First-principles data

MS2 run on L10 AuCu (P4/mmm) (remark: doubtful: it includes the strain energy of another functional's geometry) finished: enthalpy of formation = -0.04 eV/atom [lab value: formation enthalpy -18 kJ/mol (at 320 K, by liquid tin solution calorimetry)]
MACE-MPA-0 (machine-learned potential) run on MgCd2HgS4 (P1), P1 configuration, 67% heteroatomic pairs finished: atomic volume = 25.7 Å^3/atom
PBE run on SnGe2Si7 (R3m) finished: enthalpy of formation = 0.07 eV/atom
PBE run on Fe2Co2PtNi (P4mm), +1.2% biaxial strain in the (001) plane (remark: doubtful: the k-mesh, or the interpolation on it, may be too coarse) finished: density of states within about 0.2 eV of the Fermi energy = 0.714 states/eV per atom, spin polarization near the Fermi level = -54.55 %
SevenNet-0 (machine-learned potential) run on Ni2BiSb (P-6m2) finished: second-order elastic constant C44 = 27.42 GPa, Poisson's ratio (Hill) = 0.378, speed of sound (longitudinal, polycrystalline) = 3.745 km s⁻¹, polycrystalline transverse sound velocity = 1.657 km s⁻¹, θD^el = 210.3 K
GFN1-xTB (tight binding) run on Ti4MoN5 (C2/m) finished: atomic volume = 9.3 Å^3/atom
HSE06@PBE run on GeSiO4 (P2_1/c), uniaxial strain ε = +2.25% along [001] finished: calculated Eg = 4.99 eV
TPSS run on NbMoAl10 (R-3) finished: density of states within about 0.4 eV of the Fermi energy = 0.223 states/eV per atom
PBE+D3(BJ) run on Ga5Al3Se8 (P3m1) finished: frequency of the lowest Γ-point optical mode (negative values denote imaginary frequencies) = 13.43 cm^-1
r²SCAN run on KCaI3 (Pm-3m) finished: calculated minimum direct band gap = 4.233 eV
PBE run on NiAs-type CrSb, at a pressure of 2.5 GPa finished: net magnetization = 1.22 μB/atom
PBEsol run on L12 Au3Ni, at a pressure of 4 GPa (remark: without LO-TO splitting) finished: highest optical phonon frequency at Γ = 188 cm^-1